DFT results

Within PBE, Zn2Cu3Ca (Cmmm) (-2% (010) biaxial strain) is found to have a maximum first-shell bond length around copper of 2.614 Å. Within PBEsol, Ti2NaCAs (P4mm) is found to have a mean atomic volume of 19.0 Å³/atom. Within revPBE, orthorhombic PtSi (Pnma) (+3% uniaxial strain along [001]) is found to have a mean atomic volume of 15.8 Å³/atom. In experiments on unstrained PtSi (Pnma), the volume is 14.79 Å³/atom (diffraction). Within MACE-MPA-0 (machine-learned potential), HgZnSSe (Pmm2) (+3% (001) biaxial strain) is found to have a total energy per atom referenced to zero strain of 6.833 meV atom⁻¹ and an avg. in-plane stress (+ = tension) of 1.436 GPa. Sc2LaN3 (P-3m1) was studied in PBEsol, where its compression modulus equals 170 GPa. SiGe (R-3m) (+1% (10-10) biaxial strain) was studied in PBE (remark: without LO-TO splitting), where its highest optical phonon frequency at Γ equals 465 cm^-1. Measurements on Si0.5Ge0.5 (diamond-type random alloy, Fd-3m) find a highest zone-centre phonon of 490 cm⁻¹ (film, 300 K, Raman scattering). Al2BiLaO6 (R32) was studied in PBEsol, where its hole effective mass (harmonic mean over directions) equals 1.737 m₀. Co2RhRu (Cmmm) (-0.8% (001) biaxial strain) was studied in r2SCAN+rVV10 (remark: doubtful), where its mean atomic volume equals 12.5 Å³/atom. Al2Co3Ni3 (P-6m2) was studied in vdW-DF2, where its calculated energy band gap equals 0.00 eV. TiNbSiGe (Pmmm) was studied in PBEsol, where its mean atomic volume equals 15.7 Å³/atom. Within PBE, Al2Ga2GeO8 (C2/m) (uniaxial strain ∥ [001]: +2.4%, transverse dimensions constant) is found to have a total energy per atom referenced to zero strain of 5.045 meV atom⁻¹ and a uniaxial stress (tension positive) of 6.451 GPa. AlGaN2 (P3m1) (-1% (11-20) biaxial strain) was studied in SevenNet-0 (machine-learned potential) (remark: without LO-TO splitting), where its highest optical phonon frequency at Γ equals 671 cm^-1.